{"compound": "Mg7ZnO8", "space_group": "No. 47", "method": "GGA-PBEsol", "remark": "without LO-TO splitting", "maximum zone-center phonon frequency (no LO-TO splitting) [cm⁻¹]": 607}
{"compound": "γ-trigermanium tetranitride", "system": "+2% uniaxial deformation along [001]", "method": "r²SCAN", "remark": "without LO-TO splitting", "maximum zone-center phonon frequency (no LO-TO splitting) [cm⁻¹]": 842, "experimental value": "unstrained Ge3N4 (Fd-3m): highest zone-centre phonon = 854 cm⁻¹ (polycrystal, Raman)"}
{"compound": "Mg2Bi2S4BrCl", "space_group": "Cm", "method": "MACE-MPA-0 (machine-learned potential)", "remark": "without LO-TO splitting", "maximum zone-center phonon frequency (no LO-TO splitting) [cm⁻¹]": 327}
{"compound": "SnSe (stannous selenide)", "space_group": "No. 166", "system": "using the GeSe cell parameters", "method": "rVV10", "remark": "without LO-TO splitting", "maximum zone-center phonon frequency (no LO-TO splitting) [cm⁻¹]": 214}
{"compound": "Mg4SnC2Sb", "space_group": "No. 187", "method": "PET-OMAD-S (machine-learned potential)", "remark": "without LO-TO splitting", "maximum zone-center phonon frequency (no LO-TO splitting) [cm⁻¹]": 501}
{"compound": "MnFe2Co3", "space_group": "No. 123", "system": "(110) biaxial strain, ε = -2.4%", "method": "r²SCAN", "remark": "without LO-TO splitting", "maximum zone-center phonon frequency (no LO-TO splitting) [cm⁻¹]": 346}
{"compound": "Li2TlAsSe4", "space_group": "No. 121", "method": "MACE-MPA-0 (machine-learned potential)", "remark": "without LO-TO splitting", "maximum zone-center phonon frequency (no LO-TO splitting) [cm⁻¹]": 275}
{"compound": "NbW2C2N", "space_group": "No. 38", "method": "HSE06", "remark": "without LO-TO splitting", "maximum zone-center phonon frequency (no LO-TO splitting) [cm⁻¹]": 673}
{"compound": "InGa2P3", "space_group": "I-4m2", "system": "-1.2% biaxial strain in the (001) plane", "method": "PET-OMat-S (machine-learned potential)", "remark": "without LO-TO splitting", "maximum zone-center phonon frequency (no LO-TO splitting) [cm⁻¹]": 353}
{"compound": "NaLiZrF6", "space_group": "P312", "method": "GGA-PBEsol", "remark": "without LO-TO splitting", "maximum zone-center phonon frequency (no LO-TO splitting) [cm⁻¹]": 569}
{"compound": "delta-Al3Ni2", "system": "under uniaxial strain of -3% in the [11-20] direction, other dimensions fixed", "method": "MEAM (force field)", "remark": "without LO-TO splitting", "maximum zone-center phonon frequency (no LO-TO splitting) [cm⁻¹]": 459}
{"compound": "LaInC", "space_group": "No. 129", "method": "MACE-MPA-0 (machine-learned potential)", "remark": "doubtful: it relaxed to a cell whose proportions differ from the given one's by over 8%; without LO-TO splitting", "maximum zone-center phonon frequency (no LO-TO splitting) [cm⁻¹]": 458}
{"compound": "Ga2AlAsSb2", "space_group": "P3m1", "system": "+2.25% uniaxial strain along [0001]", "method": "r²SCAN", "remark": "without LO-TO splitting", "maximum zone-center phonon frequency (no LO-TO splitting) [cm⁻¹]": 323}
{"compound": "InGa3P2As2", "space_group": "No. 160", "system": "strained +1.12% in shear between [0001] and [1-100]", "method": "r²SCAN", "remark": "without LO-TO splitting", "maximum zone-center phonon frequency (no LO-TO splitting) [cm⁻¹]": 365}
{"compound": "KInS2", "space_group": "P3m1", "method": "AM05", "remark": "without LO-TO splitting", "maximum zone-center phonon frequency (no LO-TO splitting) [cm⁻¹]": 284}
{"compound": "SO2 (sulfurous anhydride)", "space_group": "No. 19", "system": "strained +4.5% in shear between [001] and [010]", "method": "PET-MAD-S 1.6+D3(BJ) (machine-learned potential)", "remark": "without LO-TO splitting", "maximum zone-center phonon frequency (no LO-TO splitting) [cm⁻¹]": 1322, "experimental value": "unstrained SO2 (Aea2): highest zone-centre phonon = 1322 cm⁻¹ (infrared absorption)"}
{"compound": "Nb2RuAg", "space_group": "No. 123", "method": "PET-OMat-S (machine-learned potential)", "remark": "without LO-TO splitting", "maximum zone-center phonon frequency (no LO-TO splitting) [cm⁻¹]": 239}
{"compound": "Hg3ZnSe4", "space_group": "No. 160", "system": "+2% (11-20) biaxial strain, out-of-plane dimension fixed", "method": "r²SCAN", "remark": "without LO-TO splitting", "maximum zone-center phonon frequency (no LO-TO splitting) [cm⁻¹]": 202}
{"compound": "L10 AuCu", "space_group": "No. 123", "system": "-1.6% uniaxial deformation along [001]", "method": "EAM (force field)", "remark": "without LO-TO splitting", "maximum zone-center phonon frequency (no LO-TO splitting) [cm⁻¹]": 198}
{"compound": "MgBeZnSe3", "space_group": "No. 156", "method": "GGA-PBEsol", "remark": "without LO-TO splitting", "maximum zone-center phonon frequency (no LO-TO splitting) [cm⁻¹]": 516}
{"compound": "Cs2NaZnF6", "space_group": "No. 225", "system": "P = 8 GPa", "method": "r²SCAN", "remark": "without LO-TO splitting", "maximum zone-center phonon frequency (no LO-TO splitting) [cm⁻¹]": 462}
{"compound": "Cs5AgI4", "space_group": "No. 139", "method": "GGA-PBEsol", "remark": "without LO-TO splitting", "maximum zone-center phonon frequency (no LO-TO splitting) [cm⁻¹]": 71}
{"compound": "AuZn2Ga", "space_group": "P4/mmm", "method": "GGA-PBEsol", "remark": "without LO-TO splitting", "maximum zone-center phonon frequency (no LO-TO splitting) [cm⁻¹]": 218}
{"compound": "beta-copper tetraiodomercurate", "system": "under uniaxial strain of +3% in the [001] direction, other dimensions fixed", "method": "MACE-MPA-0+D3(BJ) (machine-learned potential)", "remark": "without LO-TO splitting", "maximum zone-center phonon frequency (no LO-TO splitting) [cm⁻¹]": 135}